Calculated properties

Compound  Space group  System  Theory  Average volume per atom [Å³ per atom]  measured
Ba3PbHfO6  R-3c  -  DFT (r2SCAN)  18  -
orthorhombic Mn3Rb2Te4  Ibam  -  DFT (r2SCAN)  34  -
tetragonal AlHHf2  I4/mcm  -  DFT (r2SCAN)  16  -
cubic AgAuF6  Ia-3  -  r2SCAN+rVV10  13  -
BaAlSiH  P3m1  -  DFT (r2SCAN)  21  -
OsOF5  Pnma  -  r2SCAN+rVV10  13  volume 14.82 Å³/atom (diffraction)
orthorhombic Fe8Mn4Y  Fmm2  -  DFT (r2SCAN)  14  -
cubic Co2MnNi  Fm-3m  -  DFT (r2SCAN)  11  -
cubic RhSnV  F-43m  -  DFT (r2SCAN)  18  -
orthorhombic Cs3Sb3Y2  Pmmn  -  DFT (r2SCAN)  45  -
tetragonal BeCuEuSi2  P4/nmm  -  DFT (PBE)  16  -
cubic BCsO4Ti  F-43m  -  hybrid DFT (HSE06)  16  -
HgInGaSe4  I-4  -  HSE06+D3  26  -
5H-AlCaSi  -  -  DFT (r2SCAN)  22  -
tetragonal ordered NaMnSb0.5As0.5  P4mm  -  DFT (r2SCAN)  23  -
tetragonal As4Cu3Mg2Y  P4/nmm  NSP calculation  DFT (r2SCAN)  17  -